Simulation summary

crystal & symmetry & case & theory & remark & result & experimental value \\
\hline
Tl5Cl2Br3 & C2/m & - & BEEF-vdW & - & volume 39 Å³ per atom & - \\
Nb₃B₄ & Immm & -2.4% biaxial strain parallel to (100) & r²SCAN & - & longest distance from Nb to its first shell of neighbours 2.497 Å; strain normal to the (100) plane 1.243 % & - \\
χ-WCo₃ & - & -2% biaxial strain parallel to (0001) & r²SCAN & - & strain normal to the (0001) plane 1.192 % & - \\
Mg2Cd3STe4 & R3m & - & r²SCAN & - & volume 32 Å³ per atom & - \\
ordered Hf₀.₅Zr₀.₅O₂ & Cmmm & - & GGA-PBEsol & without LO-TO splitting & highest zone-center phonon frequency 784 cm⁻¹ & - \\
BiMoN₃ & Cmcm & - & GGA-PBEsol & - & lowest optical phonon at the zone centre (negative if imaginary) -45.01 cm⁻¹ & - \\
rock-salt BaTe & Fm-3m & +3% biaxial strain in the (110) plane & GGA-PBEsol & - & volume 44 Å³ per atom & unstrained BaTe (Fm-3m): volume = 42.62 Å³/atom (diffraction) \\
ordered Ta₀.₅Nb₁.₅Se & P4mm & +3% biaxial strain parallel to (001) & HSE12s+SOC & - & theoretical band gap 0.0 eV & - \\
KCaI₃ (potassium calcium iodide) & R3̄ & - & LDA & doubtful: it includes the strain energy of another functional's geometry & formation energy -1.9 eV per atom & - \\
Ni₇Ge & Fm3̄m & +3.6% biaxial strain parallel to (001) & GGA-PBEsol & - & lowest optical phonon at the zone centre (negative if imaginary) 74.95 cm⁻¹ & - \\
Sc₂ZrZn & P4/mmm & - & r²SCAN & - & volume 21 Å³ per atom & - \\
CaIn₃Pd₄ & Im3̄m & - & r²SCAN & - & density 9.222 g/cm³; mean distance to the nearest neighbour 2.872 Å; lattice constant a 6.633 Å; mean distance from Ca to its 8 nearest neighbours 2.872 Å; mean distance from In to its 8 nearest neighbours 2.872 Å & - \\
BiSbO₄ (bismuth antimonate) & I4₁/a & constrained to the BiVO₄ lattice & HSE06 & - & mean distance to the nearest neighbour 1.946 Å; mean distance from the Sb site to its 4 nearest neighbours 1.869 Å & - \\
TlIn4I4Br & Immm & - & GGA-PBEsol & doubtful & hole mass (harmonic mean over directions) 0.226 m_e & - \\
zinc-blende BeS & F-43m & -0.5% biaxial strain in the (111) plane & PET-OMat-S (machine-learned potential) & - & mean lattice thermal conductivity at 300 K 175.1 W/(m K); lattice thermal conductivity across the c axis at 300 K 171.8 W/(m K); lattice thermal conductivity along the c axis at 300 K 181.6 W/(m K); mean lattice thermal conductivity at 300 K with a single isotope of each element 189.9 W/(m K) & - \\
ZrVCoSi₂ & I4̄m2 & - & r²SCAN & - & density of states within about 0.4 eV of the Fermi level 0.506 states/eV per atom; spin polarisation near the Fermi level 42.42 %; highest zone-centre vibration of the computed cell 500.7 cm⁻¹; largest spin moment on one atom 1.430 μB & - \\
O1-nickel dioxide & P3̄m1 & ε = +1.6% along [11̄00], all other strain components zero & HSE06+D3 & without LO-TO splitting & highest zone-center phonon frequency 701 cm⁻¹ & - \\
CaAu₅ & F4̄3m & - & GGA-PBEsol & - & formation energy -0.4 eV per atom & - \\
Hf2Ru3Sn & P-3m1 & - & r²SCAN & doubtful & mean electron effective mass 0.33 electron masses & - \\
LiNaSO4 & I-4 & - & HSE06 & - & formation energy -2.0 eV per atom & - \\
CaMgGe₂Al & I4̄m2 & - & MACE-MPA-0 (machine-learned potential) & - & bulk modulus 49 GPa & - \\
Au₂ZnGeS₃Te & Cm & - & GGA-PBEsol & without LO-TO splitting & highest zone-center phonon frequency 345 cm⁻¹ & - \\
cubic antiperovskite Ba₃SnO & - & - & HSE06 & without LO-TO splitting & highest zone-center phonon frequency 165 cm⁻¹ & - \\
In₆PAs₅ & P3m1 & - & PET-MAD-S 1.6+D3(BJ) (machine-learned potential) & - & formation energy -0.4 eV per atom & - \\